Calculated properties

Within revPBE, the (010) surface of AuAg in Pmmn (8.1 Å film) is found to have a work function of 4.36 eV.

Within DFT (LDA), the (110) surface plane of bcc tantalum metal (film thickness 11.6 Å) is found to have a density of states within about 0.2 eV of the Fermi level of 1.353 states/eV per atom.

A free-standing 2D crystal of ordered GeAs0.5P0.5 in Cm, #8 (2-layer-thick film) was studied in revPBE+D3(BJ) (remark: doubtful), where its ionization energy equals 4.64 eV.

In experiments on undoped Al2O3 (R-3c), the band gap is 9.0 eV. A neutral O vacancy in alpha-Al2O3 in R-3c (40-atom cell) was studied in DFT-r2SCAN, where its calculated widest gap near the Fermi level equals 4.485 eV and its calculated gap between filled and empty levels equals 4.485 eV.

The (010) surface plane of ordered W0.25Mo0.75 in Cmmm, #65 (film thickness 11.1 Å) was studied in DFT-PBEsol, where its surface energy equals 3.18 J/m2.

A free-standing 2D crystal of TaMoSe4 (tantalum molybdenum selenide) in Cm, #8 (4-layer-thick film) was studied in PBE+D3(BJ), where its work function equals 5.45 eV.

Au3NbSe2S2 in Cmm2, #35 was studied in DFT-r2SCAN, where its hole mass (harmonic mean over directions) equals 0.469 m_e, its shear modulus (Hill average) equals 18.53 GPa, its Young's modulus (Hill average) equals 47.48 GPa and its highest zone-centre vibration of the computed cell equals 369.9 cm⁻¹.

A substitutional P impurity at the S site in ordered PtS0.5Se1.5 in P3m1, #156 (substituted fraction x = 1/4) was studied in r2SCAN+rVV10 (remark: doubtful: it includes the strain energy of another functional's geometry), where its substitution energy equals 0.33 eV.